{"formula": "ordered Mg0.5Zn0.5Ga2O4", "sg": "F-43m, No. 216", "case": "+2.4% biaxial strain in the (110) plane", "xc": "GGA-PBE", "volume [Å³ per atom]": 11.2}
{"formula": "CrAs", "sg": "Pnma, No. 62", "xc": "GGA-PBE", "volume [Å³ per atom]": 16.1, "expt.": "volume 15.57 Å³/atom (diffraction)"}
{"formula": "ordered Mg0.75Zn0.25O", "sg": "P3m1, No. 156", "xc": "GGA-PBEsol", "volume [Å³ per atom]": 11.9}
{"formula": "HfSi3C2Ge2", "sg": "P3m1, No. 156", "case": "at 6 GPa", "xc": "GGA-PBE", "volume [Å³ per atom]": 14.6}
{"formula": "Cs2WF4Cl2", "sg": "P4/mmm, No. 123", "xc": "PET-MAD-S 1.6 (machine-learned potential)", "remark": "doubtful: it relaxed to a cell whose proportions differ from the given one's by over 8%; without LO-TO splitting", "highest zone-center phonon [cm⁻¹]": 587}
{"formula": "A15 V3As", "sg": "Pm-3n", "case": "+0.5% biaxial strain in the (110) plane", "xc": "GGA-PBEsol", "lowest optical phonon at the zone centre (negative if imaginary) [cm⁻¹]": 150.0}
{"formula": "Mo6PtAl", "sg": "P-4m2, No. 115", "case": "-1.5% uniaxial strain along [100]", "xc": "GGA-PBE", "density of states within about 0.4 eV of the Fermi level [states/eV per atom]": 0.731}
{"formula": "Sn3S2Se4", "sg": "Cm, No. 8", "xc": "PBE+D3(BJ)", "volume [Å³ per atom]": 24.6}
{"formula": "ScSbSe3", "sg": "R3m, No. 160", "xc": "GGA-PBEsol", "volume [Å³ per atom]": 24.6}
{"formula": "Sr2TiSnO6", "sg": "P4/mcc, No. 124", "xc": "GGA-PBEsol", "formation energy [eV per atom]": -2.79}
{"formula": "ScNbP2Cl2", "sg": "Pm, No. 6", "xc": "PBE+D3(BJ)", "remark": "doubtful", "shear modulus (Hill average) [GPa]": 43.10, "Young's modulus (Hill average) [GPa]": 110.2, "Poisson's ratio (Hill average)": 0.278}
{"formula": "MoBr6", "sg": "Im-3m, No. 229", "xc": "r2SCAN+rVV10", "density [g/cm³]": 3.373, "mean distance to the nearest neighbour [Å]": 2.459, "lattice constant a [Å]": 8.274, "mean distance from the Br site to its first shell of neighbours [Å]": 2.459}
{"formula": "CsKTeCl6", "sg": "F-43m, No. 216", "case": "+4.5% biaxial strain in the (111) plane", "xc": "HSE", "computed band gap [eV]": 3.58}
{"formula": "ordered Ta1.5Nb0.5O5", "sg": "Pm, No. 6", "case": "+3% shear strain between [100] and [010]", "xc": "GGA-PBE", "hole mass (harmonic mean over directions) [m_e]": 2.132, "energy relative to the unstrained cell [meV/atom]": 2.320, "shear stress [GPa]": 1.740}
{"formula": "ordered VW0.5Mo0.5", "sg": "Fm-3m, No. 225", "xc": "PET-OMat-S (machine-learned potential)", "shear modulus (Hill average) [GPa]": 51.22, "Young's modulus (Hill average) [GPa]": 142.9, "elastic constant C11 [GPa]": 344.9, "elastic constant C12 [GPa]": 169.2, "elastic constant C44 [GPa]": 35.13, "Poisson's ratio (Hill average)": 0.395}
{"formula": "K2GaBO4", "sg": "F-43m", "case": "at 7.5 GPa", "xc": "GGA-PBEsol", "lowest optical phonon at the zone centre (negative if imaginary) [cm⁻¹]": -251.6}
{"formula": "WMoSe3Te", "sg": "P3m1", "xc": "PBE+D3(BJ)", "hole mass (harmonic mean over directions) [m_e]": 1.427}
{"formula": "Ag2CuAl", "sg": "Cm", "case": "Cm order with 50% unlike pairs", "xc": "r²SCAN", "density of states within about 0.4 eV of the Fermi level [states/eV per atom]": 0.251}
{"formula": "rocksalt ZrC", "xc": "AM05", "remark": "without LO-TO splitting", "highest zone-center phonon [cm⁻¹]": 442, "expt.": "zone-centre TO phonon 13 THz (zone-centre optical mode, TO and LO not distinguished)"}
{"formula": "BaPbRu2O6", "sg": "P4/mmm, No. 123", "xc": "GGA-PBE", "volume [Å³ per atom]": 13.0}
{"formula": "lead-tin yellow type I (Pb2SnO4)", "sg": "P4_2/mbc, No. 135", "case": "+1.2% biaxial strain in the (100) plane", "xc": "GGA-PBE", "energy relative to the unstrained cell [meV/atom]": 0.846, "mean in-plane stress, positive in tension [GPa]": 0.701}
{"formula": "K2CdF2Cl2", "sg": "P4/mmm", "xc": "rev-vdW-DF2", "electron effective mass [electron masses]": 0.47}
{"formula": "ordered Ba0.75Ca0.25Br2", "sg": "Pm-3m, No. 221", "xc": "GGA-PBE", "static dielectric constant": 11.7}
{"formula": "B19′ NiTi", "xc": "GGA-PBEsol", "shortest distance from Ni to another atom [Å]": 2.509}